Simulation summary

Calculations on ZnSnO3 (zinc tin trioxide) in R3c with GGA-PBE yield a heat of formation of -1.52 eV per atom.
With r2SCAN+D3(BJ), we obtain for Ga5As2Sb3 in R3m a volume of 26.0 Å³ per atom.
Calculations on rock-salt MgS in Fm-3m with MACE-MPA-0 (machine-learned potential) yield a volume of 17.7 Å³ per atom. Measurements on it find a volume of 17.61 Å³/atom (diffraction).
Calculations on Ba2ZrTiO6 in P4/mmm (under uniaxial strain of +2% in the [110] direction) with GGA-PBE yield an a-axis lattice constant of 4.186 Å, a lattice constant c of 8.197 Å, a calculated density of 5.896 g/cm3, an average distance from each atom to its closest neighbor of 2.206 Å, a shortest bond length from Ba to its first coordination sphere of 2.869 Å and a largest Ba–ligand distance in the first coordination shell of 2.995 Å.
Calculations on VSnS4 in P3m1 (-0.75% (0001) biaxial strain) with r²SCAN yield a net magnetization of 0.17 μB per atom.
Calculations on Fe2TiO4 in Fd-3m with GGA-PBEsol yield a density of states N(E) averaged over approximately E_F ± 0.4 eV of 0.476 states/eV per atom, a near-E_F spin polarization of -99.23 % and a highest spin moment of any atom of 3.532 μB. Experiment gives Fe2TiO4 (phase not stated) an ordered moment of 4.2 μB (for Fe, 4.2 K).
Calculations on W (wolfram) in Im-3m with r²SCAN yield a volume of 15.9 Å³ per atom. As measured, it has a volume of 15.85 Å³/atom (298 K, diffraction).
With GGA-PBE, we obtain for Pr4FeHg in F-43m a volume of 28.2 Å³ per atom.
Calculations on MgCdZn3S5 in R3m with RPBE (remark: doubtful: it includes the strain energy of another functional's geometry) yield a heat of formation of -0.85 eV per atom.
With GGA-PBE, we obtain for Ba2HgZnO4 in P4/mmm (+2% (001) biaxial strain) (remark: doubtful: the gap is so narrow that the bands may be crossed or inverted) a computed smallest direct gap of 1.341 eV.
With GW (G₀W₀@PBE), we obtain for LiCNS in P63mc a computed bandgap energy of 7.14 eV.
Calculations on potassium zinc trifluoride fluoroperovskite with GGA-PBE yield a lowest Γ-point phonon frequency excluding acoustic modes (imaginary reported as negative) of 115.5 cm-1, a direction-averaged optical dielectric constant of 2.352, a n_avg (long-wavelength limit, mean over directions) of 1.534 and a double refraction (n_e − n_o) of 0.000. When it is measured, the electronic permittivity is 2.34 (cubic perovskite) and the refractive index is 1.53 (at 589 nm).
Calculations on InAlN2 in P3m1 (+1.5% (0001) biaxial strain) with r2SCAN+D3(BJ) yield a volume of 13.1 Å³ per atom.
Calculations on Ta4CN3 in R-3m with GGA-PBEsol yield a density of states N(E) averaged over approximately E_F ± 0.2 eV of 0.359 states/eV per atom.
With GGA-PBE, we obtain for Al5NP4 in Imm2 a conduction-band effective mass of 0.45 m0.
Calculations on GaTa in Cmmm (-1.5% uniaxial strain along [010]) with rSCAN yield a volume of 16.3 Å³ per atom.
Calculations on Ba2ZrPbO6 in P4/mmm (+1% biaxial strain in the (110) plane) with GGA-PBE yield a strain perpendicular to the (110) plane of -0.590 %.
With GGA-PBEsol, we obtain for O3-NaRhO2 (-3% (0001) biaxial strain) a lowest Γ-point phonon frequency excluding acoustic modes (imaginary reported as negative) of 182.7 cm-1, a direction-averaged optical dielectric constant of 6.480 and a n_avg (long-wavelength limit, mean over directions) of 2.546.
Calculations on Mn2CoAgSb2 in R3m with GGA-PBEsol yield a net magnetization of 1.34 μB per atom.
Calculations on Pb2HfSnO6 in I4mm (at 6 GPa) with AM05 yield a hole effective mass (harmonic mean over directions) of 0.589 m0.
Calculations on W3TaS4Se4 in P3m1 (+1.6% (0001) biaxial strain) with PBE+D3(BJ) yield an a-axis lattice constant of 3.304 Å, a lattice constant c of 24.70 Å, a calculated density of 8.369 g/cm3, an average distance from each atom to its closest neighbor of 2.487 Å, a shortest bond length from S to its first coordination sphere of 2.431 Å and a largest S–ligand distance in the first coordination shell of 2.452 Å.
With LDA, we obtain for TaNbS4 in P-6m2 (+0.8% biaxial strain in the (0001) plane) a density of states N(E) averaged over approximately E_F ± 0.2 eV of 0.878 states/eV per atom.
With GGA-PBE, we obtain for Cr2PAs in Pmn21 a heat of formation of -0.33 eV per atom.
Calculations on InGa3SbAs3 in Pmm2 with PET-OMAD-S+D3(BJ) (machine-learned potential) yield a bulk modulus B of 61 GPa.